Calculated properties

When O5 Si1 Y2 (Pnma) is calculated with hybrid DFT (HSE06), the computed Eg^dir is 6.36 eV and the computed energy gap including spin-orbit interaction is 6.07 eV. Experiment gives O5 Si1 Y2 (C2/c) an optical gap of 6.69 eV (8 K).

We ran DFT (r2SCAN) on Mg1 Mn1 S4 V1 (Imm2) and found that its volume is 19.2 Å3/atom.

We ran DFT (r2SCAN) on Cu1 Fe4 Pt5 (P4/mmm) and found that its shortest Fe–Pt bond length is 2.65 Å and its shortest Pt–Cu bond length is 2.66 Å.

When As1 Br1 Sr1 Zn1 (R-3m) is calculated with r2SCAN+rVV10, the average electron effective mass is 0.15 m₀.

We ran DFT (r2SCAN) on Ca1 Sc1 Se2 (R-3m) and found that its elastic shear modulus is 45.7 GPa, its E is 112 GPa, its ν is 0.23, its theoretical density is 4.43 g/cm^3, its bulk modulus of elasticity is 68.2 GPa and its universal anisotropy is 0.71.

When Ho1 I1 Li2 O6 (R-3) is calculated with DFT (r2SCAN), the conduction-band effective mass parallel to the ab plane is 1.2 m₀ and the electron effective mass me* along the c direction is 0.74 m₀.

We ran r2SCAN+rVV10 on C4H6N8O4 (Fdd2) and found that its mean atoms-in-molecules (AIM) basin volume for C is 5.4 Å3, its mean atoms-in-molecules (AIM) basin volume for H is 3.1 Å3, its mean atoms-in-molecules (AIM) basin volume for O is 15.5 Å3 and its mean atoms-in-molecules (AIM) basin volume for N is 11.8 Å3.

When O20 V5 W3 (P1) is calculated with r2SCAN+U shifted to the HSE06 gap, the computed absorption threshold measured from the band-gap energy is 0.21 eV, the threshold energy for direct absorption of 10 per micrometer is 2.17 eV, the linear absorption coefficient (direct transitions, 589 nm) is 6.2 per μm and the ideal PCE at 0.5 μm absorber thickness (direct transitions only) is 12.0 %.

We ran r2SCAN+rVV10 on Cs2 Pa1 S4 Tl1 (P2/m) and found that its second-order elastic constant C11 is 54.9 GPa, its second-order elastic constant C12 is 18.6 GPa, its second-order elastic constant C13 is 18.7 GPa, its second-order elastic constant C22 is 68.0 GPa, its second-order elastic constant C23 is 21.9 GPa and its second-order elastic constant C33 is 62.6 GPa.

We ran DFT (r2SCAN) on Pd3 Pt4 W1 (I4/mmm) and found that its mean ε2 over 800–2500 nm (interband only, no Drude term) is 77.

When Ba1 Ni2 Sb2 (I4/mmm) is calculated with DFT (r2SCAN), the N_5d(EF) of Ba in states/(eV·Ba atom) is 0.47, the N_3d(EF) of Ni in states/(eV·Ni atom) is 0.63, the N_5s(EF) of Sb in states/(eV·Sb atom) is 0.036 and the N_5p(EF) of Sb in states/(eV·Sb atom) is 0.38.

When As4 Hf1 Ni2 Pt2 Zr2 (Pm) is calculated with DFT (r2SCAN), the hafnium 5d occupation number per atom is 3.0, the band center ε_5d − EF of occupied Hf states is -3.47 eV, the zirconium 4d occupation number per atom is 3.1, the band center ε_4d − EF of occupied Zr states is -3.11 eV, the nickel 3d occupation number per atom is 8.9 and the band center ε_3d − EF of occupied Ni states is -2.39 eV.